TbMnO3 (Pnma), on the r2SCAN+D4 structure; HSE (remark: on the structure from r²SCAN+D4, of the electrons alone, at long wavelengths); index of refraction 2.22; optical anisotropy Δn 0.0913
barium vanadium oxide Ba$_{3}$V$_{4}$O$_{13}$ (C2/c, no. 15); HSE06+D3; length of lattice vector a 15.803 Å; cell parameter along the b axis 8.799 Å; lattice constant c 10.125 Å; angle β between lattice vectors a and c 112.01 degrees; vs lab value: a = 16.107, b = 8.949, c = 10.171 Å (powder XRD, on the paper's own axes)
alpha-Rh$_{2}$O$_{3}$; r2SCANh; average volume per atom 10.5 A^3/atom
potassium zinc tin selenide K$_{2}$ZnSn$_{2}$Se$_{6}$ (P4/ncc, no. 130), on the r2SCAN+rVV10 structure; G0W0 from r2SCAN; calculated lowest direct bandgap 3.12 eV